Computed values

TiHfC2 (P63mc) | DFT-PBEsol (remark: doubtful) | DOS near EF (about ±0.2 eV): 0.072 states/eV per atom
rock-salt InAs (Fm3̄m), -0.8% uniaxial deformation along [110] | DFT-PBEsol | DOS near EF (about ±0.2 eV): 0.557 states/eV per atom | Fermi velocity averaged over the Fermi surface: 8.512 10⁵ m/s | strain energy: 0.354 meV atom⁻¹ | uniaxial stress (tension positive): -0.610 GPa
Ta₃TiC₄ (Pmmm), fixed ZrTa₃C₄ cell | optB88-vdW (remark: doubtful: the k-mesh, or the interpolation on it, may be too coarse) | DOS(EF): 0.377 states/eV per atom
rutile TiO₂ | DFT-PBEsol | structural energy difference relative to the Pnma form: -34.78 meV atom⁻¹
D022-Ga₃Ti, -3% uniaxial deformation along [110] | DFT-PBEsol | DOS near EF (about ±0.2 eV): 0.340 states/eV per atom | Fermi velocity averaged over the Fermi surface: 5.871 10⁵ m/s
GaBP2 (P-4m2), at 1.5 GPa | DFT-r2SCAN | theoretical smallest valence-to-conduction band gap at the same k-point: 0.962 eV
MoCsF₃ (Pm3̄m) | DFT (LDA) | magnetization M: 0.40 μB per atom
Ta₅Ti₃C₄ (P3m1), -1.5% uniaxial deformation along [0001] | DFT-r2SCAN (remark: doubtful: the average over energy may be far from the value at the Fermi level itself, and can even change the other way) | DOS near EF (about ±0.4 eV): 0.587 states/eV per atom
Mo₇Nb (C2/m) | DFT-r2SCAN | theoretical band gap: 0.00 eV
Nb₃TaC₄ (Pmm2), +1.2% equibiaxial strain in (100) | DFT-PBEsol | atomic volume: 11.4 Å³/atom
GaAlO3 (Cm), -1% uniaxial strain along [010] | MACE-MPA-0+D3(BJ) (machine-learned potential) | strain energy: 0.936 meV atom⁻¹ | uniaxial stress (tension positive): -2.983 GPa
wurtzite CdS (P6₃mc) | PW91 | theoretical band gap: 1.07 eV; vs measured: band gap = 2.42 eV